compound & symmetry & case & functional & remark & result & experimental value \\
\hline
Mo3Ir & Pm-3n & +1.5% biaxial strain in the (110) plane & DFT-r2SCAN & - & DOS near E$_{F}$ (about ±0.2 eV) 1.168 states/eV per atom; E(ε) − E(0) 9.311 meV/atom; mean in-plane normal stress in the tension-positive convention 6.495 GPa & - \\
tetragonal LaYAl$_{2}$O$_{6}$ & I$\bar{4}$2m & P = 1.5 GPa & HSE06@PBE & - & theoretical energy band gap 5.46 eV & - \\
orthorhombic Cs$_{3}$NiPb$_{4}$ & Cmcm & - & DFT-PBE & - & maximum atom-resolved spin moment 0.000 Bohr magnetons & - \\
Li3As & Fm-3m & - & DFT (LDA) & - & Voigt–Reuss–Hill shear modulus 39.66 GPa; Young's modulus (Voigt–Reuss–Hill average) 92.94 GPa; elastic modulus C$_{11}$ 71.43 GPa; elastic modulus C$_{12}$ 35.06 GPa; elastic modulus C$_{44}$ 66.37 GPa & - \\
orthorhombic MgZn$_{2}$O$_{3}$ & Cmc2$_{1}$ & under biaxial strain of +1% in the (010) plane & DFT-PBE & - & d$_{max}$ from O to its first coordination shell 2.025 Å; strain component in the direction normal to (010) -1.015 % & - \\
wurtzite CuI & P63mc & -0.8% uniaxial strain along [0001] & DFT-PBE & doubtful & mean high-frequency relative permittivity 6.186; directionally averaged long-wavelength refractive index 2.487 & unstrained CuI (F-43m): electronic permittivity 4.84; unstrained CuI (cubic, F-43m): refractive index 2.346 (at 589 nm) \\
monoclinic ordered Pt$_{2}$Ge$_{0.5}$Si$_{0.5}$ & C2/m & - & DFT-PBE & - & V/N 16.1 Å3/atom & - \\
Sc3AlN4 & P4/mmm & -2.4% uniaxial strain along [110] & DFT-PBEsol & - & average strain perpendicular to the loading direction 0.539 % & - \\
orthorhombic PtNiSi$_{2}$ & Pmn2$_{1}$ & under biaxial strain of -3.6% in the (010) plane, other dimensions fixed & DFT-PBEsol & - & DOS near E$_{F}$ (about ±0.2 eV) 0.265 states/eV per atom & - \\
hexagonal ErZn$_{5}$ & P6/mmm & - & DFT-PBE & - & V/N 17.5 Å3/atom & volume 17.54 Å³/atom (diffraction) \\
PbGe4S5 & I4/mmm & on the lattice of PbSn4S5 & DFT-PBEsol & doubtful: the gap is so narrow that the bands may be inverted & electron effective mass 0.22 mₑ & - \\
trigonal Ta$_{2}$NbP$_{3}$ & P$\bar{3}$m1 & - & DFT-r2SCAN & - & V/N 16.1 Å3/atom & - \\
MnFe & Pm-3m & +3% uniaxial strain along [111] & MACE-MPA-0 (machine-learned potential) & - & V/N 11.4 Å3/atom & - \\
In3Ga2AlAs6 & C2 & - & DFT-PBEsol & - & minimum optical phonon frequency ω$_{min}$ at the Γ point (imaginary modes negative) 57.53 1/cm & - \\
triclinic Mn$_{4}$Al$_{11}$ & - & under biaxial strain of +3.6% in the (100) plane, other dimensions fixed & DFT-PBE & doubtful & avg. NN distance r$_{NN}$ 2.514 Å; shortest bond length from Al to its first coordination sphere 2.406 Å; d$_{max}$ from Al to its first coordination shell 3.069 Å & - \\
rhombohedral SrAl$_{2}$B$_{2}$O$_{7}$ & R32 & using the BaAl$_{2}$B$_{2}$O$_{7}$ cell parameters & r²SCAN+rVV10 & doubtful & harmonic average of the effective mass of holes over crystal directions 4.640 mₑ & - \\
rhombohedral LiNbS$_{3}$ & R3c & under biaxial strain of -4.5% in the (0001) plane & DFT-r2SCAN & - & unit-cell parameter a 6.015 Å; unit-cell edge length c 17.65 Å; theoretical density 3.531 g/cm3; avg. NN distance r$_{NN}$ 2.324 Å; shortest bond length from Nb to its first coordination sphere 2.289 Å; d$_{max}$ from Nb to its first coordination shell 2.289 Å & - \\
hexagonal ordered NiSe$_{0.5}$S$_{0.5}$ & P$\bar{6}$m2 & - & vdW-DF-cx & - & DOS near E$_{F}$ (about ±0.2 eV) 0.658 states/eV per atom; avg. Fermi velocity v$_{F}$ 3.636 10⁵ m/s & - \\
monoclinic IrCu$_{3}$Al$_{8}$ & C2 & - & DFT-PBEsol & - & theoretical energy band gap 0.00 eV & - \\
orthorhombic BaMn$_{3}$O$_{7}$ & Pmmn & - & PBE+U & - & maximum atom-resolved spin moment 3.020 Bohr magnetons & - \\
monoclinic TiW & P2$_{1}$/m & under biaxial strain of +1% in the (001) plane & DFT (LDA) & - & DOS near E$_{F}$ (about ±0.2 eV) 1.163 states/eV per atom; avg. Fermi velocity v$_{F}$ 3.395 10⁵ m/s; E(ε) − E(0) 2.490 meV/atom; mean in-plane normal stress in the tension-positive convention 2.683 GPa & - \\
PdAuSn8 & C222 & -1.5% biaxial strain in the (001) plane & rev-vdW-DF2 & - & DOS near E$_{F}$ (about ±0.2 eV) 0.391 states/eV per atom & - \\
rhombohedral ordered Sc$_{0.75}$In$_{0.25}$N & R$\bar{3}$m & uniaxially strained by -1.5% along [0001] & DFT-PBEsol & - & unit-cell parameter a 3.217 Å; unit-cell edge length c 30.63 Å; theoretical density 5.548 g/cm3; avg. NN distance r$_{NN}$ 2.240 Å; shortest bond length from N to its first coordination sphere 2.220 Å; d$_{max}$ from N to its first coordination shell 2.297 Å & - \\
HfWSi2 & P4/mmm & - & DFT-PBE & - & V/N 16.0 Å3/atom & - \\